DFT results

crystal, space group, case, theory, theoretical band gap [eV], measured
tetragonal RaZnPF, "P4/nmm, tetragonal", "(101)-oriented surface, 7.6 Å film", r2SCAN+D4, 1.49, -
intermetallic BaPtGa3, -, "thin film exposing the (100) face, about 11 Å thick, with Ge for the outermost Ga", HSE06 hybrid DFT, 0.00, -
tetragonal intermetallic HfV2Ga4, "I4/mmm, tetragonal", "(101)-oriented surface, 16.0 Å film", DFT (PBEsol), 0.00, "bulk HfV2Ga4 (I4/mmm): band gap 0 eV (a metal, no gap)"
intermetallic Mg4Pt2Ga3, -, "thin film exposing the (100) face, about 14 Å thick (on the ordered crystal's own axes), with Li for the outermost Mg", SCAN+rVV10, 0.00, -
monoclinic intermetallic Hf2Ti4In3, "C2/m, monoclinic", -, HSEsol, 0.00, -
trigonal HgSbP, "P3m1, trigonal", "(11-20)-oriented surface, 3.8 Å film", N12-SX, 1.15, -
BaYBi, I4/mmm, "(001) surface, 9.1 Å film", HSEsol, 0.00, -
tetragonal Ni8Sb (nickel antimonide), "I4/mmm, tetragonal", -, HSE06 hybrid DFT, 0.00, -
orthorhombic intermetallic CsRbTlBi, "Imm2, orthorhombic", "(010)-oriented surface, 15.7 Å film", HSE06 hybrid DFT, 0.35, -
Ga2Al2NP3, P3m1, "(11-20) surface, 9.2 Å film", HSE12, 2.62, -
cubic SnZn3S4 (tin zinc sulfide), "P-43m, cubic", -, evGW0@PBEsol, 1.24, -
rhombohedral RbLi2InCl6 (rubidium lithium indium chloride), "R-3, rhombohedral", "(11-20)-oriented surface, 12.7 Å film", mBEEF, 3.97, -